Computed values

As measured, TmPO4 (I41/amd) has a bulk modulus of 135 GPa (zircon, high-pressure powder XRD). With optB86b-vdW, we obtain for xenotime TmPO4 a bulk elastic modulus of 158 GPa.

Measurements on PbSO4 (Pnma) find a formation enthalpy of -920 kJ/mol (orthorhombic). With vdW-DF-cx, we obtain for anglesite (PbSO4) a formation enthalpy of -1.51 eV per atom.

In experiments on Sr2SnSe5 (P21212), the volume is 26.77 Å³/atom (293 K, diffraction). With PBE+D3, we obtain for Sr2SnSe5 (P2_12_12, #18) a volume of 26.4 Å³/atom.

Experimentally, BiVO4 (I41/a) has a = 5.147, c = 11.722 Å (tetragonal scheelite type). Calculations on tetragonal scheelite BiVO4 (I41/a) with PBEsol yield an a-axis length of 5.108 Å and a lattice constant c of 11.578 Å.

With G0W0@HSE06, we obtain for Ag2PdO2 (Immm) (on the r2SCAN structure) a calculated minimum direct band gap of 2.29 eV.

When GeI2 (P-3m1) is measured, the band gap is 2.59 eV (optical measurement). Calculations on CdI2-type GeI2 (P-3m1, #164) (based on the r²SCAN-rVV10 crystal structure) with G0W0@HSE06 yield a calculated energy gap of 2.96 eV.

Calculations on Pd3P2S8 (P-3m1, #164) with HSEsol yield a formation enthalpy of -0.45 eV per atom.

Measurements on CaSe (Fm-3m) find a cohesive energy of 776 kJ/mol (heats of formation). Calculations on rock-salt CaSe (Fm-3m, #225) (based on the r²SCAN-rVV10 crystal structure) with diffusion Monte Carlo yield an energy of cohesion of 4.54 eV per atom.

Experiment gives Y3Ga5O12 (Ia-3d) a C44 of 95.5 GPa (garnet). Calculations on yttrium gallium garnet (Y3Ga5O12) with r2SCAN+rVV10 yield a single-crystal elastic constant C33 of 294 GPa, a single-crystal elastic constant C44 of 94.1 GPa and a single-crystal elastic constant C66 of 94.1 GPa.

Calculations on chalcopyrite ZnGeAs2 with r2SCAN+D4 yield a single-crystal elastic constant C33 of 112 GPa, a single-crystal elastic constant C44 of 58.1 GPa and a single-crystal elastic constant C66 of 56.9 GPa.

Calculations on layered perovskite La2Ti2O7 (P2_1, #4) with HSEsol yield a formation enthalpy of -3.58 eV per atom.

With BEEF-vdW, we obtain for Pb2MnO4 (P-42_1c, #114) a calculated minimum direct band gap of 1.48 eV.